Nb2Ta3C5 (C2/m, #12) / PET-MAD-S 1.6 (machine-learned potential) (remark: without LO-TO splitting) / highest phonon wavenumber at q = 0 (without LO–TO splitting): 592 cm^-1
alpha-lithium aluminate (R-3m, #166) / rigid-ion Morse (force field) (remark: without LO-TO splitting) / highest phonon wavenumber at q = 0 (without LO–TO splitting): 849 cm^-1
InAlN2 (R-3m, #166) / PET-OMat-S (machine-learned potential) (remark: without LO-TO splitting) / highest phonon wavenumber at q = 0 (without LO–TO splitting): 584 cm^-1
GeSSe, freestanding sheet / PET-OMat-S (machine-learned potential) (remark: without LO-TO splitting) / highest phonon wavenumber at q = 0 (without LO–TO splitting): 352 cm^-1
Fe4Co3Pt (Cmmm, #65) / MACE-MPA-0 (machine-learned potential) (remark: without LO-TO splitting) / highest phonon wavenumber at q = 0 (without LO–TO splitting): 267 cm^-1
hexagonal cadmium selenide, (0001) in-plane biaxial strain of +1.2% / DFT-PBE (remark: without LO-TO splitting) / highest phonon wavenumber at q = 0 (without LO–TO splitting): 172 cm^-1
germanium selenide, freestanding sheet / DFT-PBE (remark: without LO-TO splitting) / highest phonon wavenumber at q = 0 (without LO–TO splitting): 230 cm^-1
cubic perovskite strontium titanate, [110] axis strained uniaxially by -2% / PET-MAD-S 1.6 (machine-learned potential) (remark: without LO-TO splitting) / highest phonon wavenumber at q = 0 (without LO–TO splitting): 550 cm^-1; vs experimental value: unstrained SrTiO3 (cubic perovskite, Pm-3m): highest zone-centre phonon = 546 cm⁻¹ (earlier experimental reports)